Simulation summary

Crystal, Symmetry, Method, Remark, Result, measured
cubic Ag₂MoO₄, -, revPBE+D3, D3 may have made this false; without LO-TO splitting, top optical phonon 843 cm⁻¹, "highest zone-centre phonon = 873 cm⁻¹ (powder, micro-Raman)"
Be, "P6₃/mmc, No. 194", BEEF-vdW, without LO-TO splitting, top optical phonon 708 cm⁻¹, -
LiIn, "Fd3̄m, No. 227", optB88-vdW, -, longitudinal speed of sound 2.98 km/s; transverse speed of sound 1.27 km/s; Debye temperature 120 K, -
paratellurite (TeO₂), -, r2SCANh, "of the electrons alone, at long wavelengths", refractive index 2.17; birefringence 0.130, "refractive index = 2.26 (at 633 nm), size of the birefringence = 0.16 (paratellurite, single crystal, at 589 nm)"
L12 ScPt₃, -, DFT (r2SCAN), -, energy of formation -1.12 eV per atom, "formation enthalpy = -380 kJ/mol, or -0.98 eV/atom"
epsilon-TeI₄, -, B3LYP, it relaxed far from the starting structure, calculated least direct gap 3.36 eV, -
half-Heusler TiCoSb, -, DFT (r2SCAN), -, spin moment of Ti 0.00 μB; spin moment of Co 0.00 μB, -
demicheleite-(Br) (BiSBr), Pnma, HSEsol, -, calculated band gap 2.65 eV, optical gap = 1.96 eV (optical absorption)
TlGaTe2, I4/mcm, r2SCAN+D3, -, energy of formation -0.45 eV per atom, -
thenardite-type Cd₂SiO₄, -, r2SCAN+D3, -, volume 12.4 Å³ per atom, -
CoSb3, Im-3, vdW-DF-cx, -, elastic constant C33 199 GPa; elastic constant C44 52.2 GPa; elastic constant C66 52.2 GPa, -
ilmenite-type CoTiO₃, -, revTPSS, -, lattice constant a 5.065 Å; lattice constant c 13.810 Å, "a = 5.044, c = 13.961 Å (ilmenite)"